NpF₄ (neptunium(IV) fluoride) [#141] by PBEsol => formation energy -3.31 eV per atom
TaS₂H [#160] by rVV10 => formation energy -0.95 eV per atom
HfRh4In2Si [P4/mmm], +2% biaxial strain in the (001) plane by HSE06 (remark: doubtful) => energy relative to the unstrained cell 10.03 meV/atom
MnS₂ (manganese disulphide) [#227] by r²SCAN => formation energy -0.79 eV per atom [experiment: MnS2 (Pa-3): formation enthalpy = -210 kJ/mol (298 K, thermochemical tables)]
Mg₄RbPAs₂ [#123], in the unit cell of CsMg₄PAs₂ by PBEsol => shear modulus (Hill average) 13.95 GPa, Young's modulus (Hill average) 35.28 GPa, elastic constant C11 79.80 GPa, elastic constant C12 12.22 GPa, elastic constant C13 5.60 GPa
HgSe (mercury(II) selenide) [#160], in the unit cell of CdSe by B3LYP (remark: doubtful: the k-mesh, or the interpolation on it, may be too coarse) => theoretical smallest direct gap 0.365 eV [experiment: unstrained HgSe (F-43m): band gap = 0.0 eV (zero-gap material)]
TiHf₃C₃N [#38] by PET-MAD-S 1.6 (machine-learned potential) => shear modulus (Hill average) 178.2 GPa, Young's modulus (Hill average) 422.7 GPa, Poisson's ratio (Hill average) 0.186, longitudinal speed of sound in a polycrystal 6.423 km/s, transverse speed of sound in a polycrystal 3.989 km/s, elastic Debye temperature 576.0 K
ScNaS₂ [#166], -3% axial strain in the [11-20] direction by HSE06 => theoretical smallest direct gap 3.399 eV
La₂RbKO₄ [#187] by r²SCAN => elastic Debye temperature 322.9 K
Al₃Zn₃Zr₂ [#47] by r²SCAN => lattice constant a 4.051 Å, lattice constant b 4.077 Å, lattice constant c 8.045 Å, density 5.744 g/cm³, mean distance to the nearest neighbour 2.846 Å, shortest distance from Zn to its first shell of neighbours 2.842 Å
Ce₂STeH₂ [#164] by LDA => volume 17.6 Å³ per atom
Al₈PAs₅Sb₂ [#160] by PBEsol => formation energy -0.33 eV per atom
SnZn₂Co₄Fe [#123] by MACE-MPA-0 (machine-learned potential) => elastic constant C44 108.9 GPa, Poisson's ratio (Hill average) 0.345, longitudinal speed of sound in a polycrystal 5.344 km/s, transverse speed of sound in a polycrystal 2.598 km/s, elastic Debye temperature 372.8 K
Mn2Co4GeSb [P4/mmm] by HSE06 => density of states within about 0.2 eV of the Fermi level 0.239 states/eV per atom, spin polarisation near the Fermi level 27.43 %, largest spin moment on one atom 3.776 μB
Pd₂LaCd [#166] by vdW-DF-cx (remark: doubtful: it includes the strain energy of another functional's geometry) => formation energy -0.65 eV per atom
RhFeZr₂ [#65] by mBEEF (remark: doubtful: it includes the strain energy of another functional's geometry) => formation energy -0.58 eV per atom
Ba₃Si₄ [#71], in the unit cell of Ba₃Ge₄ by SCAN+rVV10 => density of states within about 0.2 eV of the Fermi level 0.512 states/eV per atom
Bi₈TeSe₃P₂ [#6] by mBEEF (remark: doubtful: it includes the strain energy of another functional's geometry) => formation energy 0.00 eV per atom
Cu₃LiNa₂C₆ [#155] by HSE06 => theoretical smallest direct gap 3.035 eV, median energy of the optical transitions 6.565 eV
TiSc₂O₅ [#63], (001) plane strained biaxially by +0.8% by HSE06 => theoretical band gap 4.85 eV
W₂Si₃C₅ [#44] by TPSS => density of states within about 0.2 eV of the Fermi level 0.409 states/eV per atom
ZnSnCd₂O₄ [#44] by PBEsol => formation energy -0.99 eV per atom
Pd₇Ta [#139], (110) plane strained biaxially by +1.5% by r²SCAN => volume 15.4 Å³ per atom
Al₂Ga₂B₃As₇ [#160], under biaxial strain of +3% in the (0001) plane, other dimensions fixed by HSE06 => theoretical smallest direct gap 0.787 eV, energy relative to the unstrained cell 21.19 meV/atom, mean in-plane stress, positive in tension 5.735 GPa